HSE06+D3 run on triclinic C6H8N10O10 (P-1), pressure: 6 GPa finished: a-axis lattice constant = 6.318 Å, b-axis lattice constant = 6.431 Å, lattice parameter c = 7.610 Å, volumetric mass density = 2.226 g/cm^3, mean nearest-neighbour (NN) spacing = 1.198 Å, minimum first-shell distance around H = 1.016 Å; vs expt.: C6H8N10O10 (P-1): a = 6.713, b = 6.77, c = 8.138 Å (173 K, X-ray diffraction, on the paper's own axes)
DFT-PBEsol run on FeTi2Si2 (P4/mbm) finished: a-axis lattice constant = 5.997 Å, lattice parameter c = 3.781 Å, volumetric mass density = 5.074 g/cm^3, mean nearest-neighbour (NN) spacing = 2.389 Å, minimum first-shell distance around Ti = 2.500 Å, first-shell Ti bond distance (max.) = 3.161 Å